Computed values

DFT-r2SCAN predicts that tetragonal HoInH [P4/mmm] has a V/N of 17.7 Å³ per atom. DFT-r2SCAN predicts that monoclinic Rb2LaSbS4 [Cm] has a V/N of 29.9 Å³ per atom. DFT-r2SCAN predicts that cubic RuBe [Pm-3m] has a V/N of 10.6 Å³ per atom. r2SCAN+U+rVV10 predicts that orthorhombic Cs3Co2(ClO4)Cl6 [Cmm2] has a V/N of 24.6 Å³ per atom. vdW-DF-cx gives PbBr2 [R-3m] a V/N of 35.3 Å³ per atom. In the lab, PbBr2 (Pnma) shows a volume of 30.34 Å³/atom (diffraction). r2SCAN+U gives orthorhombic ZnCo(SeO3)2 [Pnn2] a V/N of 16.2 Å³ per atom. DFT-r2SCAN predicts that orthorhombic GdIr [Cmcm] has a V/N of 21.9 Å³ per atom. DFT-PBE gives orthorhombic SnCl2 [Pnma] a V/N of 30.9 Å³ per atom. Experiment gives it a volume of 26.49 Å³/atom (diffraction). DFT-r2SCAN gives tetragonal CaY2H6 [I4/mmm] a V/N of 12.1 Å³ per atom. DFT-r2SCAN gives orthorhombic Sc2FeAlSi [Pmc2_1] a V/N of 17.2 Å³ per atom. DFT-r2SCAN gives Lu2NbO5(OH) [Pc] a V/N of 11.2 Å³ per atom. DFT-r2SCAN gives tetragonal Mn3Pt2Sn2 [I-42d] a V/N of 17.9 Å³ per atom. DFT-r2SCAN gives orthorhombic YMnFe [Imma] a V/N of 18.4 Å³ per atom. DFT-r2SCAN predicts that orthorhombic SrNiPd4Ge3 [Cmcm] has a V/N of 17.6 Å³ per atom. DFT-r2SCAN gives hexagonal Al2PbAs2S [P6_3mc] a V/N of 24.3 Å³ per atom. r2SCAN+rVV10 predicts that monoclinic CsHgSbTe3 [P2_1/m] has a V/N of 37.9 Å³ per atom.